| formula | symmetry | theory | remark | volume [Å³/atom] | measured |
|---|---|---|---|---|---|
| PdPt5Yb2 | I4/mmm, no. 139 | r2SCAN | - | 17 | - |
| AlAsB2P2 | C2, no. 5 | HSE06 | - | 15 | - |
| Hf2PtS2Se3Te | Cm, no. 8 | rev-vdW-DF2 | - | 24 | - |
| BeOsSi | I4mm | SG4 | - | 11 | - |
| rock-salt LaTe | Fm-3m | PBEsol | - | 33 | volume 33.32 Å³/atom (diffraction) |
| TaZn3 | P63/mmc | r2SCAN | - | 15 | - |
| Ni3Ag6In2 | C2/m | HSEsol | - | 15 | - |
| Fe3GaTa2 | P6_3/mmc, no. 194 | PBEsol | - | 13 | - |
| Ca4As2ClI | C2/m | PBEsol | doubtful: it relaxed to a cell whose proportions differ from the given one's by over 8% | 28 | - |
| SnSO | P213 | PBEsol | - | 16 | - |
| Ge2MnVZr2 | P-4m2, no. 115 | PBEsol | doubtful | 16 | - |
| AgBa4Ca | P4/mmm, no. 123 | PET-OMAD-S (machine-learned potential) | - | 46 | - |
| Cu2HgS2Se2Si | P1, no. 1 | HSE06 | - | 21 | - |
| AgHgLa4MgSn | Pmmm, no. 47 | OFR2 | - | 29 | - |
| BaO | F-43m, no. 216 | BEEF-vdW | - | 27 | - |
| Rb2NiBr5 | I4mm | HSE06 | - | 36 | - |
| GaMg4Sn3Sr4 | Pm, no. 6 | PBEsol | - | 28 | - |
| MoIr3 | P63/mmc | r2SCAN+SOC | - | 14 | volume 14.29 Å³/atom (diffraction) |
| CsGeSb | Cmc2_1, no. 36 | PBEsol | - | 35 | - |
| Ti3In | Pmmn | r2SCAN | - | 18 | - |
| Co16FeMo | C2/m, no. 12 | PET-OMat-S (machine-learned potential) | - | 11 | - |
| NaHf3O6 | Cm | SevenNet-0 (machine-learned potential) | - | 13 | - |
| Ge2NiYZn | I-4m2, no. 119 | SevenNet-l3i5 (machine-learned potential) | - | 17 | - |
| SSeZr | Imma, no. 74 | PBEsol | - | 24 | - |